Calculated properties

At the r2SCAN, corrected for spin-orbit coupling level, NbI5 in P-1 shows a formation energy of -0.54 eV atom⁻¹. Experiment gives NbI5 (phase not stated) a formation enthalpy of -64.6 kcal/mol (298 K).
At the HSE06 hybrid DFT level, L12 ZrRh3 in Pm-3m shows an elastic stiffness constant C33 of 374 GPa, an elastic stiffness constant C44 of 162 GPa and an elastic stiffness constant C66 of 162 GPa.
According to HSEsol, B11 Li6 O22 Rb5 in C2 has a formation energy of -2.48 eV atom⁻¹.
According to DFT (PBE), S1 Tl2 in R3 has an atomic volume of 32.9 Å3/atom. Measurements on S1 Tl2 (R3) find a volume of 28.71 Å³/atom (diffraction).
According to MS2, NZP-type RbTi2(PO4)3 has an atomic volume of 13.2 Å3/atom. Experimentally, it has a volume of 12.97 Å³/atom (295 K, diffraction).
At the MS2 level, Dy4 Ga1 S9 Sb1 in Aea2 shows an a of 13.433 angstrom, a unit-cell edge length b of 13.730 angstrom and a lattice parameter c of 14.035 angstrom. Experimentally, it has a = 13.476, b = 13.81, c = 14.011 Å (293 K, diffraction, on the paper's own axes).
At the vdW-DF2 level, NaCl-type LiH shows a bulk elastic modulus of 35 GPa. Experimentally, it has a bulk modulus of 31.5 GPa (single crystal, 298 K, 7Li isotope, adiabatic).
At the RPBE level, rock-salt SrO in Fm-3m (remark: of the electrons alone, at long wavelengths) shows a refractive index (RI) of 1.93 and a birefringence of 0.000. In the lab, SrO (Fm-3m) shows a refractive index of 1.88 (rock-salt, at 535 nm).
According to HSEsol, Co1 S2 in Pa-3 has a calculated energy band gap of 0.00 eV. Experimentally, Co1 S2 (Pa-3) has a band gap of 0 eV (a metal, no gap).
According to r2SCAN+D3, Ga1 P1 (remark: of the electrons alone, at long wavelengths) has a refractive index (RI) of 3.05 and a birefringence of 0.000. When Ga1 P1 (F-43m) is measured, the refractive index is 3.31 (visible).
According to r2SCAN+D4, hexagonal VSi2 has a longitudinal wave velocity vl of 9.32 km/s, a transverse sound velocity vt of 5.90 km/s and a characteristic Debye temperature Θ of 835 K. In the lab, it shows a longitudinal speed of sound of 8.76 km/s (by ultrasonic measurement), a transverse speed of sound of 5.54 km/s (by ultrasonic measurement) and a Debye temperature of 560 K (calorimetric).
According to RPBE, B1 KI has a formation energy of -1.51 eV atom⁻¹. In the lab, it shows a formation enthalpy of -327.65 kJ/mol (298 K).
At the RPBE level, In1 Na1 Te2 in I4/mcm shows a formation energy of -0.58 eV atom⁻¹.
At the vdW-DF2 level, cubic perovskite KMnF3 in Pm-3m shows an a of 4.274 angstrom. In experiments on it, a = 4.182 Å (cubic perovskite, X-ray diffraction).
According to AM05, galena (PbS) in Fm-3m has a longitudinal wave velocity vl of 3.64 km/s, a transverse sound velocity vt of 2.06 km/s and a characteristic Debye temperature Θ of 223 K. In the lab, it shows a longitudinal speed of sound of 3460 m/s (NaCl type), a transverse speed of sound of 1900 m/s (300 K, ultrasonic pulse-echo) and a Debye temperature of 227 K (200 K, calorimetric).
According to BLYP, Co1 F2 in P42/mnm has an atomic volume of 12.4 Å3/atom. Experimentally, it has a volume of 11.69 Å³/atom (diffraction).
According to vdW-DF-cx, Al3 Pt2 in P-3m1 has an a of 4.210 angstrom and a lattice parameter c of 5.204 angstrom. As measured, it has a = 4.207, c = 5.173 Å (Ni2Al3 type, powder XRD with LaB6 standard).
At the B3LYP level, delta-NbN shows a G (polycrystalline average) of 129 GPa, an isotropic Young's modulus of 340 GPa, an isotropic transverse contraction ratio of 0.320, an elastic stiffness constant C11 of 636 GPa, an elastic stiffness constant C12 of 153 GPa and an elastic stiffness constant C13 of 153 GPa. Experiment gives it a shear modulus of 165 GPa (Voigt average of elastic constants measured by neutron scattering), a Young's modulus of 360 GPa (cubic, 298 K), a Poisson's ratio of 0.26 (sound velocity), a C11 of 608 GPa (295 K, neutron scattering) and a C12 of 134 GPa (295 K, neutron scattering).
According to MS2, triclinic TlSbS2 has a formation energy of -0.34 eV atom⁻¹.
At the r2SCAN0 level, tetragonal Cr5Si3 shows a formation energy of -0.05 eV atom⁻¹. As measured, Cr5Si3 (I4/mcm) has a formation enthalpy of -270 kJ/mol.
According to r2SCAN+U, Ce1 Cl1 O4 W1 in Pc has an atomic volume of 15.9 Å3/atom. As measured, it has a volume of 15.78 Å³/atom (298 K, diffraction).
According to r2SCAN with independent particles and r2SCAN's gap, at long wavelengths, cubic KTaO3 (structure relaxed at the r²SCAN level) has a refractive index (RI) of 2.21 and a birefringence of 0.000. As measured, it has a refractive index of 2.24 (cubic, single crystal, at 623 nm).
According to optB88-vdW, pyrite FeS2 in Pa-3 has an elastic stiffness constant C33 of 388 GPa, an elastic stiffness constant C44 of 109 GPa and an elastic stiffness constant C66 of 109 GPa. Measurements on it find a C44 of 105.5 GPa (pyrite, single crystal).
At the BEEF-vdW level, La1 O4 P1 in P21/c shows an atomic volume of 13.3 Å3/atom. In experiments on it, the volume is 12.79 Å³/atom (diffraction).